Simulation summary

ZrF4 (space group P2/c) | rev-vdW-DF2 (remark: doubtful: it relaxed to a cell whose proportions differ from the given one's by over 8%) | cell volume per atom: 12.3 Å³/atom; vs expt.: ZrF4 (P42/m): volume = 12.04 Å³/atom (293 K, diffraction)
MnHgSSe (space group P3m1) | PBE | magnetic moment: 1.25 μ_B/atom
In2SbBi (space group P4mm), at a pressure of 6 GPa | PBE+D3(BJ) | calculated band gap: 0.00 eV
Ge2BiSb3Te8 (space group Pm), under biaxial strain of +1.5% in the (001) plane, other dimensions fixed | HSE06@PBE (remark: doubtful: the k-points may have missed a band edge, or a crossing of bands) | calculated band gap: 0.43 eV
CdGeN2 (space group P3m1), at a pressure of 3 GPa | PBE | a-axis length: 3.299 angstrom | length of lattice vector c: 5.812 angstrom | ρ_calc: 6.457 g/cc | average nearest-neighbour interatomic distance: 1.934 angstrom
Pt3RuGeSi3 (space group Pm) | PBE | enthalpy of formation: -0.62 eV per atom
Ni5Pt2Fe3 (space group C2/m), +4.5% isotropic strain within the (001) plane | PBE | cell volume per atom: 12.6 Å³/atom
LiInO (space group P4/mmm), +1.5% isotropic strain within the (001) plane | LDA | cell volume per atom: 13.2 Å³/atom
Al7SrBaGe (space group P4mm), under biaxial strain of +3% in the (001) plane, other dimensions fixed | PBE+D3 | DOS near EF (about ±0.2 eV): 0.339 states/eV per atom
K2SnCl6 (space group Fm-3m) | GW (G0W0 from PBE) | calculated lowest direct bandgap: 4.679 eV
HfTaN2 (space group P-6m2) | PET-OMAD-S (machine-learned potential) | cell volume per atom: 10.9 Å³/atom
WMoS2Se2 (space group P-6m2) | PBE+D3(BJ) | hole effective mass (harmonic mean over directions): 0.760 m_e
BiOF (space group R-3m), -1.2% isotropic strain within the (0001) plane | SevenNet-l3i5 (machine-learned potential) | cell volume per atom: 15.8 Å³/atom; vs expt.: unstrained BiOF (P4/nmm): volume = 14.57 Å³/atom (diffraction)
MgSiN2 (space group P3m1), under biaxial strain of +1.5% in the (0001) plane, other dimensions fixed | RPBE (remark: without LO-TO splitting) | highest optical phonon frequency at Γ: 996 cm⁻¹; vs expt.: unstrained MgSiN2 (wurtzite-derived orthorhombic, Pna21): highest zone-centre phonon = 1026 cm⁻¹ (powder, Raman)
Ru6Ta5Ti (space group P2/m) | PBE | DOS near EF (about ±0.4 eV): 0.625 states/eV per atom
WMoN2 (space group Pmc21), -2.4% biaxial strain in the (010) plane | PBEsol | a-axis length: 2.769 angstrom | cell length b: 5.049 angstrom | length of lattice vector c: 5.536 angstrom | ρ_calc: 13.21 g/cc | average nearest-neighbour interatomic distance: 2.130 angstrom | shortest W–neighbor distance in the first coordination shell: 2.121 angstrom